First-principles data

NaO4I (C2/c) | r2SCAN | volume per atom 13.8 Å³ per atom; vs expt.: NaO4I (I41/a): volume = 14.18 Å³/atom (diffraction)
BaCo₄P₈Sr (P4/mmm) | PBEsol | volume per atom 16.5 Å³ per atom
AlMnNiRu (F4̄3m) | MACE-MPA-0 (machine-learned potential) | volume per atom 13.0 Å³ per atom
S₂Se₃SiY₆ (C2/m) | PBEsol | volume per atom 22.3 Å³ per atom